Simulation summary

compound & symmetry & system & functional & result & experiment \\
\hline
Pd$_5$AlI$_2$ & - & nanosheet & DFT-r2SCAN & electronic DOS in a window of about ±0.2 eV centered on the Fermi energy 0.300 states/eV per atom & - \\
orthorhombic Ba$_2$CdGeO$_5$ & Pmm2 & at 12 GPa & LAK & electronic DOS in a window of about ±0.2 eV centered on the Fermi energy 0.151 states/eV per atom & - \\
rhombohedral BaSc$_2$HfO$_6$ & R32 & - & PBE+U+D3(BJ)-ATM & lowest zone-centre optic mode frequency (negative when imaginary) -204.8 cm-1 & - \\
rock-salt InN & Fm-3m & at 12 GPa & DFT-PBEsol & volume 12 Å3/atom & InN (P63mc) at ambient pressure: volume 15.39 Å³/atom (diffraction) \\
trigonal MnTaP$_2$ & P$\bar{3}$m1 & - & DFT-PBE & net magnetic moment μ 0.5 μ_B/atom & - \\
rhombohedral ordered In$_{0.5}$Al$_{0.5}$O & R3m & at 4.5 GPa & DFT-PBE & electronic DOS in a window of about ±0.2 eV centered on the Fermi energy 0.064 states/eV per atom & - \\
tetragonal ordered PbZr$_{0.5}$Ti$_{0.5}$O$_3$ & P4/mbm & - & DFT-PBEsol & computed band gap 1.4 eV & - \\
InAg3O2 & Pmma & - & DFT-r2SCAN & electronic DOS in a window of about ±0.4 eV centered on the Fermi energy 0.153 states/eV per atom & - \\
monoclinic GaAlO$_3$ & P2$_1$ & [100] axis strained uniaxially by +0.75% & DFT-PBE & computed lowest direct bandgap 3.136 eV & GaAlO3 (alloy, R-3c): band gap 6.45 eV (film, XPS energy-loss onset) \\
tetragonal K$_2$CdF$_2$I$_2$ & P4/mmm & - & r²SCAN+D3(BJ) & electron effective mass 0.40 m_0 & - \\
cubic ZrO2 & Fm-3m & - & GW (G0W0 from PBE) & computed lowest direct bandgap 5.045 eV & ZrO2 (monoclinic, P21/c): smallest direct gap 5.3 eV (electron energy loss spectroscopy) \\
SbFeO3 & R3m & -0.75% uniaxial strain along [0001] & r²SCAN+rVV10 & net magnetic moment μ 0.0 μ_B/atom & - \\
tetragonal AuHF$_2$ & P4/mmm & - & PET-MAD-S 1.6 (machine-learned potential) & volume 15 Å3/atom & - \\
monoclinic ordered NiGe$_{0.25}$Si$_{0.75}$ & Pm & - & DFT-PBE & formation energy from the elements -0.4 eV/atom & - \\
monoclinic ordered NiGe$_{0.5}$Si$_{0.5}$ & P2$_1$/m & +2% biaxial (001) strain at constant perpendicular cell length & DFT-PBEsol & electronic DOS in a window of about ±0.2 eV centered on the Fermi energy 0.275 states/eV per atom; mean in-plane stress σ$_∥$ (positive = tensile) 7.290 GPa & - \\
orthorhombic Cs$_2$SnBr$_3$I$_3$ & Fmm2 & -1.2% (100) biaxial strain & DFT-PBE & longest Br bond length in the first coordination shell 2.673 Å; ε$_⊥$ (normal to the (100) plane) 1.267 % & - \\